Compound; Space group; System; Method; Remark; Result; lab value
B2 VMn(110) slab; -; film thickness 8.1 Å; WC; doubtful; DOS within ~0.2 eV of EF 1.117 states/eV per atom; -
ε-InSe; P-6m2; -; PBE+D3(BJ); -; V/N 29.0 A^3/atom; -
zinc-blende AlP; F-43m; -; r2SCAN meta-GGA; -; V/N 20.6 A^3/atom; -
M'-type YTaO₄; -; neutral interstitial Li, 24-atom supercell; RPBE; doubtful; total spin magnetic moment of the cell 1 μB; -
ZrAsBr; P3m1; -; PBE+D3(BJ); -; electron effective mass 0.81 m0; -
LuAuGe(112̄0) slab; P6₃mc; film thickness 8.9 Å; DFT (PBE); -; theoretical energy gap 0.00 eV; -
orthorhombic RuB₂; -; -; DFT (PBEsol); -; V/N 8.8 A^3/atom; volume = 8.97 Å³/atom (diffraction)
CSi3; R3m; -; DFT (PBEsol); -; V/N 14.3 A^3/atom; -
FePCl; Pmn2₁; neutral native Fe interstitial, 24-atom supercell; DFT (PBE); -; largest atomic shift in the host crystal 0.134 Å; -
hexagonal ZnS(112̄0) slab; -; film thickness 5.7 Å; DFT (PBE); -; IP 6.19 eV; ZnS (phase not stated): ionisation energy = 7.5 eV
AuCu₂AsSe₄; P4̄2m; -; PET-OMat-S (machine-learned potential); -; V/N 23.6 A^3/atom; -
ordered BiSbSe₁.₅Te₁.₅; -; I substituting for Te (site 2 of 3) in a sheet, sublattice concentration 1/6; DFT (PBEsol); -; "unit-cell parameter a 4.258 Å; unit-cell edge length b 7.237 Å; distance between the outermost atomic planes 7.379 Å; avg. dopant–NN distance (6 neighbors) 3.292 Å; relative change in area per atom 2.350 %"; -